Computed values

With hybrid DFT (HSE06), we obtain for cesium rubidium sodium arsenide (CsRbNaAs) (P63mc) a theoretical E_gap of 0.71 eV.
With DFT (PBEsol), we obtain for ScTa4Fe5 (P4/mmm) a total magnetic moment per atom of 0.28 μ_B/atom.
With DFT (LDA), we obtain for Cu2ZnCdGa2S6 (P1) ((001)-plane biaxial strain: -1.2%) a theoretical E_gap of 0.55 eV.
With DFT (r2SCAN), we obtain for NiAgGa4 intermetallic (P4/mmm) (uniaxial [001] strain of -3%, laterally clamped) an average nearest-neighbor distance ⟨dNN⟩ of 2.446 angstrom, a shortest bond length from Ni to its first coordination sphere of 2.409 angstrom and a largest Ni–ligand distance in the first coordination shell of 2.409 angstrom.
With hybrid DFT (HSE06), we obtain for MoRh3Al2 intermetallic (P4/mmm) (uniaxially strained by -1.5% along [001]) an average volume per atom of 13.3 Å^3/atom.
With M06-HF, we obtain for C6H4ClNO (P21) a theoretical minimum direct band gap of 9.120 eV.
With rSCAN, we obtain for Ir3CuAl4 intermetallic (P2/m) a theoretical E_gap of 0.00 eV.
With SevenNet-0 (machine-learned potential), we obtain for V4Mo3Fe intermetallic (P4/mmm) (remark: without LO-TO splitting) a highest optical phonon frequency at Γ of 239 cm-1.
Calculations on Co2MnGa intermetallic (Pm-3m) with DFT (r2SCAN) yield a heat of formation of -0.22 eV atom⁻¹. Measurements on Co2MnGa (Fm-3m) find a formation enthalpy of -120 kJ/mol (powder, 298 K, high-temperature direct synthesis calorimetry).
With MACE-MPA-0 (machine-learned potential), we obtain for SnGeSe4 (P-42c) a heat of formation of -0.28 eV atom⁻¹.
With DFT (PBEsol), we obtain for In2AlGaSe4 (P1) (-1.6% biaxial strain in the (010) plane) a unit-cell parameter a of 6.068 angstrom, a length of lattice vector b of 6.287 angstrom, a lattice parameter c of 6.733 angstrom, a density of 5.269 g/cm³, an average nearest-neighbor distance ⟨dNN⟩ of 2.557 angstrom and a shortest bond length from Al to its first coordination sphere of 2.401 angstrom.
Calculations on Ti3Al7 intermetallic (C2/m) ((001)-plane biaxial strain: -1.2%) with DFT (r2SCAN) yield a unit-cell parameter a of 14.31 angstrom, a length of lattice vector b of 3.848 angstrom, a lattice parameter c of 5.661 angstrom, a density of 3.591 g/cm³, an average nearest-neighbor distance ⟨dNN⟩ of 2.706 angstrom and a shortest bond length from Ti to its first coordination sphere of 2.695 angstrom.
Calculations on uranium nickel phosphide (UNiP2) (P4/nmm) with DFT (LDA) yield a total magnetic moment per atom of 0.25 μ_B/atom.
Calculations on cobalt indium tin antimonide (Co2In2SnSb) (R3m) with r²SCAN+rVV10 yield an average volume per atom of 19.1 Å^3/atom.
With HSEsol, we obtain for TlHBr2 (I4/mcm) (+4.5% shear, axes [110] and [001]) a conduction-band effective mass of 0.31 m_e.
With HSE12, we obtain for C3H9IPb (P21/m) a theoretical minimum direct band gap of 4.314 eV.
With DFT (r2SCAN), we obtain for barium nickel oxide (Ba3NiO4) (R-3c) ((0001)-plane biaxial strain: -0.5%) a maximum atom-resolved spin moment of 1.301 μB.
With BEEF-vdW, we obtain for lanthanum yttrium arsenide (LaY5As6) (C2/m) ((010)-plane biaxial strain: +2%) a density of states within about 0.4 eV of the Fermi energy of 0.117 states/eV per atom.
With SOGGA11, we obtain for TaWCo3Cu intermetallic (R3m) a density of states within about 0.2 eV of the Fermi energy of 1.469 states/eV per atom, a near-EF spin polarization of 1.75 % and a maximum atom-resolved spin moment of 0.118 μB.
Calculations on SrPdTl (P-62m) with DFT (r2SCAN) yield a theoretical E_gap of 0.00 eV.
Calculations on Ta3Ag2 (I4/mmm) (on the lattice of Ta3Cu2) with DFT (r2SCAN) yield an average nearest-neighbor distance ⟨dNN⟩ of 2.708 angstrom and a ⟨dNN⟩ (Ag site, 14-fold coordination) of 2.902 angstrom.
With PBEsol+DMFT, we obtain for yttrium molybdenum oxide (Y2Mo2O7) (Fd-3m) a highest long-lived on-site d-electron moment in the paramagnetic (PM) phase of 1.677 μB, a maximum short-time (τ = 0) d-shell moment of 2.149 μB and a quasiparticle mass enhancement factor m*/mb of 4.215.
Calculations on LaSn intermetallic (Cmcm) (+4.5% shear, axes [100] and [010]) with DFT (PBEsol) yield a theoretical E_gap of 0.00 eV.
Calculations on SrCa2TeN4 (Pmn21) with hybrid DFT (HSE06) yield a theoretical E_gap of 2.96 eV.